We ran PBE on the scandium aluminum oxide Sc3AlO6 (R3) and found that its calculated VBM–CBM gap is 4.4 eV. We ran r2SCAN on Ru2RhCo (Pmm2) (+3% biaxial strain in the (001) plane) and found that its calculated VBM–CBM gap is 0.0 eV. As measured, AgCl (Fm-3m) has a band gap of 3.2 eV (rock-salt, 300 K, indirect). When rock-salt AgCl (Fm-3m) is calculated with PBE, the calculated VBM–CBM gap is 0.9 eV. When TiF2Cl2 (Cmmm) (-0.5% biaxial strain in the (010) plane) is calculated with PBE0, the calculated VBM–CBM gap is 3.3 eV. Experimentally, KBe2BO3F2 (R32) has an optical gap of 8.45 eV (UV absorption edge). When KBe2BO3F2 (R32) (R32 starting configuration) is calculated with PBEsol, the calculated VBM–CBM gap is 6.2 eV. We ran PBEsol on SnGeN2 (Ima2) (applied [001]–[100] shear of +3.6%) and found that its calculated VBM–CBM gap is 0.6 eV. In experiments on Al0.5In0.5P (alloy, F-43m), the smallest direct gap is 2.61 eV (film, 6e+17 carriers per cm³, p-type cladding layer in laser structure, photoreflectance). We ran HSE06@PBE on the indium aluminum phosphide InAlP2 (P-4m2) and found that its calculated VBM–CBM gap is 2.3 eV. In the lab, unstrained Cs2AgBiBr6 (double perovskite, Fm-3m) shows a band gap of 2.19 eV. When cubic Cs2AgBiBr6 (-2.25% [111] uniaxial strain) is calculated with HSE06@PBE, the calculated VBM–CBM gap is 2.0 eV. We ran PBE on the titanium tin oxide TiSnO4 (Pnc2) and found that its calculated VBM–CBM gap is 2.8 eV. We ran WC on Ni5Zn2Al3 intermetallic (P4/mmm) and found that its calculated VBM–CBM gap is 0.0 eV. We ran PBE+D3(BJ) on InBNSb (Cm) and found that its calculated VBM–CBM gap is 0.0 eV. As measured, KTaO3 (Pm-3m) has a band gap of 3.6 eV (n-type). We ran LAK on the potassium tantalum oxide KTaO3 (Pm-3m) and found that its calculated VBM–CBM gap is 2.8 eV. When SiC (R3m) is measured, the band gap is 2.9 eV (15R, indirect). When 15R-SiC (R3m) is calculated with PW91, the calculated VBM–CBM gap is 2.0 eV. When LiGaSe2 (Pna21) is measured, the band gap is 3.34 eV (single crystal, 298 K). When the lithium gallium selenide LiGaSe2 (R3m) (Pm ordering, 50% unlike pairs) is calculated with HSE06, the calculated VBM–CBM gap is 0.9 eV. Experiment gives GeS0.25Se0.75 (alloy, Pnma) a band gap of 1.27 eV (nanostructure, diffuse reflectance). When Ge4SSe3 (Pm) (P = 2 GPa) is calculated with r2SCAN, the calculated VBM–CBM gap is 0.7 eV. We ran PBEsol on Pt2Co2SiSn3 (Pm) (keeping the Pt2Co2SiGe3 lattice) and found that its calculated VBM–CBM gap is 0.0 eV.